DFT results

crystal  symmetry  system  functional  remark  result  experiment
tetragonal ordered W₀.₅Mo₀.₅O₃  P4mm  (001) in-plane biaxial strain of +2%, no out-of-plane cell relaxation  PBEsol  -  mean distance to the nearest neighbour 1.836 Å; shortest distance from O to its first shell of neighbours 1.721 Å; longest distance from O to its first shell of neighbours 1.930 Å  -
trigonal ordered Sc₀.₅Al₀.₅N  P3m1  at 5 gigapascals  r2SCAN  -  calculated band gap 3.7 eV  -
cubic VB  Fm3̄m  ε_[110] = -1.5%, uniaxial  LDA  -  density of states at the Fermi level 0.263 states/eV per atom; mean Fermi velocity 4.360 10⁵ m/s; energy relative to the unstrained cell 2.348 meV/atom; uniaxial stress, positive in tension -5.258 GPa  -
Fe2RuNi  P2/m  -  SCAN  -  calculated band gap 0.0 eV  -
GeBi₂Te₄  -  isolated sheet  PBEsol  doubtful  electron affinity 4.2 eV  -
Hf2GeSiO8  I-4  -  WC  without LO-TO splitting  top optical phonon 838 cm-1  -
monoclinic HfPt₂S₆  C2/m  -  HSE06@PBE  -  calculated band gap 1.5 eV  -
antifluorite Li₂Te  Fm3̄m  ε_[001] = -1.5%, uniaxial  revPBE+D3  -  energy relative to the unstrained cell 0.650 meV/atom; uniaxial stress, positive in tension -0.608 GPa  -
CuRhAs  P-62m  -  PET-OMat-S (machine-learned potential)  -  volume 15 Å³/atom  -
rhombohedral ordered Mg₀.₅Hg₀.₅Te  R3̄m  -  r2SCAN  -  density 7.188 g/cm³; mean distance to the nearest neighbour 3.003 Å  -
GeSb₂STe₃  -  isolated sheet, -1.5% in-plane uniaxial strain perpendicular to the shortest lattice vector  PBEsol  -  calculated band gap 0.4 eV  -
Mo4SSeTe6  Pm  +1% uniaxial strain along [010]  MACE-MPA-0+D3(BJ) (machine-learned potential)  -  energy relative to the unstrained cell 0.650 meV/atom; uniaxial stress, positive in tension 0.887 GPa  -
PtPbSTe  R3m  -  r2SCAN  -  density of states within about 0.2 eV of the Fermi level 0.392 states/eV per atom; mean Fermi velocity 6.860 10⁵ m/s  -
wurtzite ZnO  P63mc  -  revPBE+D3  -  volume 12 Å³/atom  volume = 11.90 Å³/atom (293 K, diffraction)
B2 AuMg  Pm3̄m  -  PBE  -  energy of formation -0.6 eV/atom  -
cubic Cu₂NiAl  F4̄3m  -  r2SCAN  -  density of states within about 0.2 eV of the Fermi level 0.385 states/eV per atom; mean Fermi velocity 8.385 10⁵ m/s  -
hexagonal VMo₂CrN₄  P6̄m2  -  PBEsol  -  energy of formation -0.8 eV/atom  -
rock-salt GaN  Fm-3m  -  r2SCAN  -  volume 9 Å³/atom  GaN (P63mc): volume = 11.52 Å³/atom (diffraction)
trigonal ordered Mg₀.₅Zn₀.₅Se  P3m1  -  PET-OMat-S+D3(BJ) (machine-learned potential)  -  lowest optical phonon at the zone centre (negative if imaginary) 49.74 cm⁻¹  -
NbWReS6  -  sheet, +1% uniaxial strain in its plane, at right angles to a shortest lattice vector, other dimensions held  HSE06@PBE  doubtful: the step to a band edge, which was taken from another method's bands, may not hold here  calculated band gap 1.8 eV  -
GeO2  I-4m2  +2% biaxial strain in the (100) plane  BLYP  -  calculated smallest direct gap 3.360 eV  unstrained GeO2 (rutile, P42/mnm): band gap = 4.68 eV
tetragonal Cs₂AgGaCl₆  P4/mmm  at 1 gigapascals  PBE  -  density of states within about 0.2 eV of the Fermi level 0.109 states/eV per atom  -
tetragonal Ag₄CuNiSn₂  P4̄m2  -  PBEsol  -  energy of formation 0.0 eV/atom  -
tetragonal KScTi₂O₆  I4̄2m  at 3 gigapascals  CHGNet 0.3.0 (machine-learned potential)  -  volume 11 Å³/atom  -